MgCd₂Cl₆ [P3̄1m, no. 162] / WC+SOC (remark: doubtful) / hole mass (harmonic mean over directions): 1.378 m_e
BaSrTiVO₆ [Pmmm, no. 47] / DFT-PBE (remark: doubtful: the smearing may have much effect on the result) / largest spin moment on one atom: 0.845 μB
SrZrO2 [R3m] / DFT-r2SCAN / mean electron effective mass: 1.02 m_e
ordered Mg₀.₅Zn₀.₅S₀.₅Se₀.₅ [P3m1, no. 156] / RPBE+D3 (remark: doubtful: it includes the strain energy of another functional's geometry) / formation energy: -1.02 eV/atom
Hf2V2CN3 [C2/m], (010) surface, 4.6 Å film / DFT-PBEsol / work function: 3.73 eV
(010)-oriented ScZrGa₂Ge₂ surface [Amm2, no. 38], 9.7 Å slab / DFT-r2SCAN / work function: 4.10 eV
RuAl₂ [P4/mmm, no. 123], neutral aluminum vacancy (VAl), 24-atom simulation cell / DFT-PBEsol / density of states within about 0.4 eV of the Fermi level: 0.444 states/eV per atom
B2 LiAg / DFT-r2SCAN / lattice constant a: 3.141 Å / density: 6.152 g/cm³ / mean distance to the nearest neighbour: 2.720 Å / shortest distance between two atoms: 2.720 Å; vs expt.: a = 3.17 Å (β, CsCl type, 298 K), density = 5.99 g/cm³ (CsCl type)
Al₃BN₄ [P6̄m2, no. 187] / HSE06@PBE / calculated band gap: 3.26 eV
Al5PAs4 [R3m], (11-20) surface, 6.0 Å film / PBE+D3 / ionization energy: 5.27 eV
Si3C2Ge [I-4m2] / DFT-PBEsol / lattice constant a: 3.249 Å / lattice constant c: 14.89 Å
ordered PtSSe₀.₅Te₀.₅ [P3m1, no. 156] / DFT-PBE (remark: doubtful: it includes the strain energy of another functional's geometry) / formation energy: -0.26 eV/atom
pyrite-type SnO₂ [Pa3̄, no. 205], indium-on-tin substitution (InSn), on 1 of 8 sublattice sites / DFT-PBE (remark: doubtful) / substitution energy: 1.81 eV
ordered Sn₀.₅Ge₀.₅S₀.₅Se₀.₅ [Pm, no. 6], indium-on-germanium substitution (InGe) (next to 3 S), on 1 of 8 sublattice sites / DFT-PBEsol (remark: doubtful: it includes the strain energy of another functional's geometry) / substitution energy: -0.01 eV
ordered Mg₀.₆Zn₀.₄O [Immm, no. 71] / DFT-PBE / formation energy: -2.12 eV/atom
ordered CaSi₁.₂₅Ge₀.₇₅ [R3m, no. 160] / DFT-r2SCAN / density: 3.125 g/cm³ / mean distance to the nearest neighbour: 2.658 Å / lattice constant a: 7.770 Å / lattice constant c: 15.81 Å / mean distance from Si to its 3 nearest neighbours: 2.452 Å / mean distance from Ge to its 3 nearest neighbours: 2.473 Å
alpha-SnO / LDA (VWN) / density of states within about 0.2 eV of the Fermi level: 0.035 states/eV per atom
W₂MoS₄Se₂ [Cm, no. 8] / MACE-MPA-0+D3(BJ) (machine-learned potential) (remark: without LO-TO splitting) / highest zone-center phonon frequency: 431 cm-1
ScInAlN3 [P3m1], C substituting for N (next to 3 Al and 3 Sc), 1 in 12 / DFT (LDA) / lattice constant a: 3.110 Å / lattice constant c: 7.543 Å / mean distance from the doped site to its 6 nearest neighbours: 2.167 Å / change in volume per atom: 1.065 %
SnSi₅C₆ [P3m1, no. 156], boron-on-carbon substitution (BC) (site 1 of 6), on 1 of 18 sublattice sites / DFT-HSE06 / calculated widest gap near the Fermi level: 1.583 eV / calculated gap between filled and empty levels: 0.000 eV
(111)-oriented vacancy-ordered double perovskite Cs₂SnBr₆ surface, 18.7 Å slab / HSE06@PBE / electron affinity: 4.54 eV
TiMoN₂ [C2/m, no. 12], neutral molybdenum vacancy (VMo) (site 3 of 3), 32-atom supercell, referenced to the pure elements / DFT-r2SCAN (remark: doubtful: it includes the strain energy of another functional's geometry) / formation energy: 1.72 eV
IrSbTe [Pca21], (100) surface, 12.8 Å film / PET-OMat-S (machine-learned potential) / surface energy: 0.94 J/m2
CdSnSb₂ [R3m, no. 160] / DFT-PBEsol / lattice constant a: 4.626 Å / lattice constant c: 22.23 Å
TaNbC2 [R-3m], W substituting for Ta, 1 in 8 / DFT-r2SCAN / lattice constant a: 3.159 Å / lattice constant c: 30.95 Å / mean distance from the doped site to its 6 nearest neighbours: 2.221 Å / change in volume per atom: -0.468 %
YAgGe [P31m, no. 157], gallium-on-germanium substitution (GaGe) (next to 3 Ag and 6 Y), on 1 of 9 sublattice sites / DFT-PBEsol / lattice constant a: 7.055 Å / lattice constant c: 4.172 Å / mean distance from the doped site to its 9 nearest neighbours: 2.873 Å / change in volume per atom: 0.235 %
ordered Hf₀.₆Zr₀.₄N [C2/m, no. 12] / DFT-PBEsol / density of states within about 0.4 eV of the Fermi level: 0.319 states/eV per atom
zinc-blende GaSb [F-43m], neutral Ga vacancy, 32-atom cell / DFT-PBE / mean outward shift of the defect site's first shell of neighbours: -0.364 Å / largest shift of a host atom: 0.364 Å
Mo4W2CoIr [Pm] / PET-OMat-S (machine-learned potential) / formation energy: 0.01 eV/atom
In₂GaSb₃ [I4̄m2, no. 119], cadmium-on-gallium substitution (CdGa), on 1 of 5 sublattice sites / DFT-PBE (remark: doubtful) / net spin moment of the cell: 0.349 μB / largest spin moment on one atom: 0.018 μB
BaCu₂Se₂ [I4/mmm, no. 139] / DFT-PBE / calculated widest gap near the Fermi level: 0.424 eV / calculated gap between filled and empty levels: 0.424 eV; vs expt.: BaCu2Se2 (Pnma): optical gap = 1.8 eV (roughly, at room temperature, by optical transmission and diffuse reflectance, on a polycrystal)
HgTe [P3221], (10-10) surface, 5.5 Å film / WC / calculated band gap: 0.48 eV; vs expt.: bulk HgTe (F-43m): band gap = 0 eV (a semimetal, at an unstated temperature)